| crystal | space group | functional | result | observed |
|---|---|---|---|---|
| pyrochlore indium digermanate | - | Boltzmann equation in r²SCAN | share of the lattice thermal conductivity that is tunnelling between modes at 300 K by the Boltzmann equation in r2SCAN 35.00 %; ratio of the best direction's lattice thermal conductivity to the worst's at 300 K by the Boltzmann equation in r2SCAN 1.00; lattice thermal conductivity in its worst direction at 300 K by the Boltzmann equation in r2SCAN 2.62 W/(m K); mean width of the phonons, as a share of their frequency, in r2SCAN at 300 K 5.4 %; mean lattice thermal conductivity in r2SCAN at 300 K 2.62 W/(m K) | - |
| α-antimony tritelluride | - | Boltzmann equation in r²SCAN+D4 | share of the lattice thermal conductivity that is tunnelling between modes at 300 K by the Boltzmann equation in r2SCAN 11.00 %; mean lattice thermal conductivity at 300 K by the Boltzmann equation in r2SCAN 1.49 W/(m K); mean width of the phonons, as a share of their frequency, at 300 K by the Boltzmann equation in r2SCAN 3.60 %; lattice thermal conductivity in its worst direction at 300 K by the Boltzmann equation in r2SCAN 0.61 W/(m K); ratio of the best direction's lattice thermal conductivity to the worst's at 300 K by the Boltzmann equation in r2SCAN 3.18 | thermal conductivity = 2.4 W/(m K) (300 K, less the electrons' part) |
| calcium ferrite-type CaAl2O4 | - | Boltzmann equation in r²SCAN | share of the lattice thermal conductivity that is tunnelling between modes at 300 K by the Boltzmann equation in r2SCAN 5.39 %; ratio of the best direction's lattice thermal conductivity to the worst's at 300 K by the Boltzmann equation in r2SCAN 2.29; lattice thermal conductivity in its worst direction at 300 K by the Boltzmann equation in r2SCAN 9.71 W/(m K); mean width of the phonons, as a share of their frequency, at 300 K by the Boltzmann equation in r2SCAN 1.01 %; mean lattice thermal conductivity in r2SCAN at 300 K 14.17 W/(m K) | - |
| GeTeSe | P21/c | Boltzmann equation in r²SCAN+D4 | share of the lattice thermal conductivity that is tunnelling between modes at 300 K by the Boltzmann equation in r2SCAN 10.00 %; mean lattice thermal conductivity at 300 K by the Boltzmann equation in r2SCAN 0.74 W/(m K); mean width of the phonons, as a share of their frequency, in r2SCAN with dispersion forces at 300 K 2.3 %; lattice thermal conductivity in its worst direction at 300 K by the Boltzmann equation in r2SCAN 0.39 W/(m K); ratio of the lattice thermal conductivity in r2SCAN with dispersion forces at 300 K in the best direction to that in the worst 2.84 | - |
| Y4InN3 | No. 194 | Boltzmann equation in r²SCAN | share of the lattice thermal conductivity that is tunnelling between modes at 300 K by the Boltzmann equation in r2SCAN 2.75 %; mean width of the phonons, as a share of their frequency, in r2SCAN at 300 K 1.5 % | - |
| ZrSnSe4 | No. 44 | Boltzmann equation in r²SCAN+rVV10 | share of the lattice thermal conductivity that is tunnelling between modes at 300 K by the Boltzmann equation in r2SCAN 3.14 %; ratio of the best direction's lattice thermal conductivity to the worst's at 300 K by the Boltzmann equation in r2SCAN 6.12; mean width of the phonons, as a share of their frequency, at 300 K by the Boltzmann equation in r2SCAN 3.15 %; mean lattice thermal conductivity at 300 K by the Boltzmann equation in r2SCAN 3.09 W/(m K) | - |
| SrSc2O4 (strontium scandate) | No. 63 | Boltzmann equation in r²SCAN | share of the lattice thermal conductivity that is tunnelling between modes at 300 K by the Boltzmann equation in r2SCAN 4.91 %; ratio of the best direction's lattice thermal conductivity to the worst's at 300 K by the Boltzmann equation in r2SCAN 1.63; lattice thermal conductivity in its worst direction at 300 K by the Boltzmann equation in r2SCAN 6.94 W/(m K); mean width of the phonons, as a share of their frequency, at 300 K by the Boltzmann equation in r2SCAN 1.93 %; mean lattice thermal conductivity at 300 K by the Boltzmann equation in r2SCAN 8.70 W/(m K); mean lattice thermal conductivity in r2SCAN at 300 K in grains of 20 nm 4.04 W/(m K) | - |
| Cu2Al2TeSe3 | No. 5 | Boltzmann equation in r²SCAN | share of the lattice thermal conductivity that is tunnelling between modes at 300 K by the Boltzmann equation in r2SCAN 1.62 %; ratio of the best direction's lattice thermal conductivity to the worst's at 300 K by the Boltzmann equation in r2SCAN 1.12; lattice thermal conductivity in its worst direction at 300 K by the Boltzmann equation in r2SCAN 5.44 W/(m K); mean width of the phonons, as a share of their frequency, at 300 K by the Boltzmann equation in r2SCAN 1.80 %; mean lattice thermal conductivity in r2SCAN at 300 K 5.75 W/(m K) | - |
| rock-salt BaTe | Fm-3m | Boltzmann equation in r²SCAN | share of the lattice thermal conductivity that is tunnelling between modes at 300 K by the Boltzmann equation in r2SCAN 1.00 %; ratio of the best direction's lattice thermal conductivity to the worst's at 300 K by the Boltzmann equation in r2SCAN 1.00; lattice thermal conductivity in its worst direction at 300 K by the Boltzmann equation in r2SCAN 8.36 W/(m K); mean width of the phonons, as a share of their frequency, in r2SCAN at 300 K 1.0 %; mean lattice thermal conductivity at 300 K by the Boltzmann equation in r2SCAN 8.36 W/(m K) | - |
| chalcopyrite silver aluminum disulfide | No. 122 | Boltzmann equation in r²SCAN+rVV10 | share of the lattice thermal conductivity that is tunnelling between modes at 300 K by the Boltzmann equation in r2SCAN 15.36 %; ratio of the best direction's lattice thermal conductivity to the worst's at 300 K by the Boltzmann equation in r2SCAN 1.17; lattice thermal conductivity in its worst direction at 300 K by the Boltzmann equation in r2SCAN 1.00 W/(m K); mean width of the phonons, as a share of their frequency, at 300 K by the Boltzmann equation in r2SCAN 4.19 %; mean lattice thermal conductivity in r2SCAN with dispersion forces at 300 K 1.11 W/(m K) | - |
| Na2PdO2 | No. 71 | Boltzmann equation in r²SCAN | share of the lattice thermal conductivity that is tunnelling between modes at 300 K by the Boltzmann equation in r2SCAN 0.72 %; ratio of the best direction's lattice thermal conductivity to the worst's at 300 K by the Boltzmann equation in r2SCAN 5.20; lattice thermal conductivity in its worst direction at 300 K by the Boltzmann equation in r2SCAN 8.65 W/(m K); mean width of the phonons, as a share of their frequency, at 300 K by the Boltzmann equation in r2SCAN 1.36 %; mean lattice thermal conductivity at 300 K by the Boltzmann equation in r2SCAN 21.60 W/(m K) | - |
| orpiment (As2S3) | P21/c | Boltzmann equation in r²SCAN+rVV10 | share of the lattice thermal conductivity that is tunnelling between modes at 300 K by the Boltzmann equation in r2SCAN 3.56 %; ratio of the best direction's lattice thermal conductivity to the worst's at 300 K by the Boltzmann equation in r2SCAN 6.60; lattice thermal conductivity in its worst direction at 300 K by the Boltzmann equation in r2SCAN 0.96 W/(m K); mean width of the phonons, as a share of their frequency, at 300 K by the Boltzmann equation in r2SCAN 1.18 %; mean lattice thermal conductivity in r2SCAN with dispersion forces at 300 K 3.41 W/(m K) | As2S3 (amorphous): thermal conductivity = 0.17 W/(m K) (300 K) |